Calculated properties

According to PET-OMAD-S (machine-learned potential), Ru2Ir2Cu3Al7 (space group P4mm, no. 99) ((100)-plane biaxial strain: -2.4%) has a total energy per atom referenced to zero strain of 11.46 meV atom⁻¹ and a direction-averaged in-plane stress σip (positive for tension) of -5.927 GPa.
According to DFT-PBE, ordered BaZr0.5Ti0.5O3 (space group P4/mmm, no. 123) has a calculated energy gap of 2.18 eV. In experiments on BaZr0.5Ti0.5O3 (alloy, Pm-3m), the band gap is 3.3 eV (diffuse reflectance).
According to DFT-PBEsol, zirconium mononitride (ZrN) (space group P6_3/mmc, no. 194) ((0001)-plane biaxial strain: -1.5%) has a lowest ω_opt(Γ) (< 0 if imaginary) of 185.8 cm⁻¹.
At the HSE06@PBE level, Ga2AlP3 (space group Imm2, no. 44) (keeping the Ga2AlAs3 lattice) shows a calculated energy gap of 1.76 eV.
According to PBE0@PBE, a free-standing 2D crystal of gold monobromide (AuBr) has an electron affinity of 2.57 eV.
At the revTPSS level, α-MnTe (space group P63/mmc) (remark: not the ground state) shows a total magnetic moment per atom of 2.11 μB/atom.
At the rVV10 level, ordered W0.75Mo0.25Te2 (space group P-6m2, no. 187) shows a bulk modulus B0 of 41 GPa.
At the DFT-r2SCAN level, TaTi3Si4 (space group Pmmm) (+1.6% biaxial strain in the (001) plane) shows a mean atomic volume of 15.1 Å3/atom.